Calculated properties

MnRuRhGa (space group R3m), at 6 GPa by DFT (r2SCAN) -> magnetic moment 0.0 μB/atom
Pt3Ni3Mg2 (space group Pmmm) by hybrid DFT (HSE06) -> magnetic moment 0.3 μB/atom
Cs3MnO4 (space group I-42m), keeping the Cs3ReO4 lattice by mTASK -> magnetic moment 0.2 μB/atom
HoBi2O4Cl (space group P4/mmm) by DFT (PBEsol) -> magnetic moment 0.5 μB/atom
BaLaNiSbO6 (space group Cm) by DFT (PBEsol) -> magnetic moment 0.2 μB/atom
CdMnSi (space group P4/nmm) by HSEsol -> magnetic moment 0.0 μB/atom
GeIrMnMo (space group F-43m), under uniaxial strain of -2% in the [001] direction by DFT (r2SCAN) (remark: doubtful) -> magnetic moment 0.5 μB/atom
Al2CoFe4 (space group R-3m), pressurized to 4 GPa by DFT (LDA) -> magnetic moment 1.0 μB/atom
PbNiC2O6 (space group R-3m) by B1WC -> magnetic moment 0.2 μB/atom
Ge2SmZn2 (space group I4/mmm) by TM -> magnetic moment 1.2 μB/atom
AlIrU (space group P-62m) by PBEsol+SOC -> magnetic moment 0.4 μB/atom [observed: saturation moment per atom 0.32 μB (magnetization)]
Se3V2 (space group P-31c), keeping the Cr2Se3 lattice by DFT (PBEsol) -> magnetic moment 0.7 μB/atom
CrF4Pb (space group C2/m) by hybrid DFT (HSE06) -> magnetic moment 0.7 μB/atom
Fe3PtNi12 (space group P4/mmm) by optB88-vdW -> magnetic moment 1.0 μB/atom
Co2Mo (space group I41/amd), keeping the TaCo2 lattice by DFT (PBEsol) -> magnetic moment 0.2 μB/atom
HfMn2Ta (space group I41/amd) by MGGAC -> magnetic moment 0.1 μB/atom
Fe4PdPt (space group F-43m), parallel spins by mBEEF -> magnetic moment 2.0 μB/atom
Ag2NiO4Pb (space group P2/m), keeping the Na2NiPbO4 lattice by BEEF-vdW -> magnetic moment 0.2 μB/atom
LiCuVF6 (space group P312) by hybrid DFT (HSE06) (remark: doubtful) -> magnetic moment 0.1 μB/atom
HfMn2Ni9 (space group P4/mmm) by DFT (PBEsol) -> magnetic moment 0.7 μB/atom
BCo2 (space group I4/mcm), (001) biaxial strain, ε = +1.2% by DFT (r2SCAN) -> magnetic moment 0.9 μB/atom [observed: unstrained BCo2 (Al2Cu type, I4/mcm): saturation moment per atom 0.507 μB (bulk magnetic measurements)]
ZrNi8 (space group I4/mmm), spins ferromagnetic by DFT (r2SCAN) -> magnetic moment 0.4 μB/atom
CMn2 (space group C2/m), ++−− spin pattern by DFT (r2SCAN) -> magnetic moment 0.0 μB/atom
AsMnRu2 (space group P4/mmm), parallel spins by DFT (PBEsol) -> magnetic moment 0.9 μB/atom